[DFT-LDA] trigonal In2PAs [P3m1]: atomic volume = 26 Å3/atom
[MACE-MPA-0+D3(BJ) (machine-learned potential)] wurtzite indium antimonide: atomic volume = 35 Å3/atom [lab value: InSb (F-43m): volume = 33.98 Å³/atom (diffraction)]
[MACE-MPA-0 (machine-learned potential)] Al3FeCo2Ni2 [I4mm], -0.8% uniaxial strain along [100]: atomic volume = 12 Å3/atom
[MACE-MPA-0 (machine-learned potential)] hexagonal AuLaO2 [P6_3/mmc]: atomic volume = 20 Å3/atom
[DFT (PBEsol)] monoclinic Na2LaYO4 [C2/m]: atomic volume = 15 Å3/atom
[DFT-LDA] NbPtSi2 [P4/mmm]: atomic volume = 14 Å3/atom
[DFT (PBEsol)] Pb2SnTiO6 [Pmm2]: atomic volume = 13 Å3/atom
[DFT (r2SCAN)] InH2F [P4/mmm], +0.75% uniaxial strain along [001]: atomic volume = 15 Å3/atom